{"formula": "Au3I2Cl", "sg": "Cmme", "xc": "r2SCAN+rVV10", "net moment [μB/atom]": 0.00}
{"formula": "P-containing Si(001) at −1% strain in equilibrium with a reservoir of As at Δμ = −0.1 eV", "xc": "Our DFT code (r2SCAN)", "clearing potential [eV]": -0.987, "mean surface stress [N/m]": 1.87, "distance to a phase boundary [eV]": 0.89, "segregation energy [eV]": -0.407}
{"formula": "BaNi2Si2", "sg": "I4/mmm, No. 139", "case": "(103) surface plane, no spin", "xc": "r2SCAN", "work function [eV]": 2.85}
{"formula": "threefold-coordinated F in 4 nm HfO2 on 1.6 nm SiO2 with a +0.2 V dipole", "xc": "VASP (PBEsol, Makov-Payne)", "binding energy [eV]": 0.000, "log10 of the threshold drift in mV": -0.561, "log10 of the gate leakage in A/cm²": -5.32, "log10 of the telegraph noise in µV": 2.47}
{"formula": "PbMg2I6", "sg": "P-3m1", "xc": "r2SCAN+rVV10", "remark": "without LO-TO splitting", "top optical phonon [cm-1]": 275}
{"formula": "HgTh(AsO4)2", "sg": "I-4m2", "xc": "r2SCAN with spin-orbit coupling", "spin splitting at the valence edge in r2SCAN [meV]": 6, "Rashba coefficient of the valence edge in r2SCAN [eV Å]": 0.16, "share of the valence edge's spins on one axis in r2SCAN [%]": 53, "overall share of the valence edge's spins on one axis in r2SCAN [%]": 50, "spin splitting at the conduction edge in r2SCAN [meV]": 0.000}
{"formula": "CeThN2BrCl", "sg": "P4mm, No. 99", "xc": "r2SCAN", "net moment [μB/atom]": 0.00}
{"formula": "SiO2 with the CAN topology at 338 K and 8 bar", "xc": "PBE-D3(BJ)", "energy above the quartz form [kJ/mol per T]": 10.4}
{"formula": "YCuSe2", "sg": "P21/c, No. 14", "xc": "r2SCAN", "computed band gap [eV]": 1.21}
{"formula": "Rb4MgHgF8", "sg": "Cmmm, No. 65", "xc": "HSE06", "computed band gap [eV]": 5.33}
{"formula": "La2Ni2Zn", "sg": "Immm, No. 71", "case": "(011) surface plane", "xc": "PET-MAD (on structures that it relaxed, not DFT)", "barrier to splitting gaseous NH3 by a learned potential, which relaxed the structures [eV]": 0.00, "barrier to splitting adsorbed NH3 by a learned potential, which relaxed the structures [eV]": 0.34}
{"formula": "LuOI", "sg": "P4/nmm, No. 129", "case": "(001) surface plane", "xc": "r2SCAN+rVV10", "surface energy [J/m2]": 0.14}
{"formula": "rock-salt CeC", "xc": "r2SCAN+rVV10", "density [g/cm³]": 7.28, "energy above competing phases [meV/atom]": 119, "cohesive energy [eV/atom]": 6.23, "states at Fermi level [per eV per atom]": 0.58, "lab value": "CeC (phase not stated): density 7.483 g/cm³ (X-ray)"}
{"formula": "MoS2–WS2 alloy (10% WS2) doped with Ta to 10^20.2 cm⁻³, grown at 1100 °C, anion share 0.75 and a hydrogen partial pressure of 10^−2 bar, with a post-growth anneal at 500 °C", "xc": "Our DFT code (r2SCAN)", "remark": "hydrogen from H2 or its compound with the anion, whichever gives it the lower chemical potential; in holes, at the solubility limit", "log10 of the doping limit per cm³": 20.86}
{"formula": "CaAl6", "sg": "P42/mnm, No. 136", "xc": "PBEsol", "net moment [μB/atom]": 0.00}
{"formula": "TmScPt", "sg": "I4/mmm, No. 139", "xc": "r2SCAN", "volume [Å³/atom]": 22.1}
{"formula": "Pd5InP", "sg": "P4/mmm, No. 123", "xc": "r2SCAN", "net moment [μB/atom]": 0.00}
{"formula": "KAlSbH", "sg": "Pmn21, No. 31", "xc": "r2SCAN+rVV10", "energy of formation [eV/atom]": -0.42}
{"formula": "Dy8H", "sg": "P-3m1, No. 164", "xc": "r2SCAN", "remark": "4f moments left out", "largest atomic moment [μB]": 0.21, "magnetisation [T]": 0.13, "size of the spin polarisation at Fermi level [%]": 15}
{"formula": "L10 CuAu", "sg": "P4/mmm", "xc": "r2SCAN", "energy of formation [eV/atom]": -0.06, "lab value": "formation enthalpy -18 kJ/mol, or -0.0932 eV per atom (at 320 K, by liquid tin solution calorimetry)"}
{"formula": "KCuH2", "sg": "I-42d, No. 122", "xc": "a search for surface states (r2SCAN)", "computed reach of empty surface states into the gap [eV]": 0.52, "computed reach of filled surface states into the gap [eV]": 0.00, "computed part of the gap that surface states fill [eV]": 0.52}
{"formula": "Fe3Pd2CuSb3", "sg": "Cmme, No. 67", "xc": "r2SCAN", "volume [Å³/atom]": 16.7}
{"formula": "BaLu9", "sg": "P-6m2, No. 187", "case": "(0001) surface plane", "xc": "PBE", "work function [eV]": 2.30}
{"formula": "SiGe:B (6% Ge, N_B = 10^18.6 cm⁻³, T_growth = 900 °C)", "xc": "Our DFT code (r2SCAN)", "log10 of the holes per cm³": 18.60, "acceptor level [eV]": 0.0262, "supersaturation [eV]": -0.284}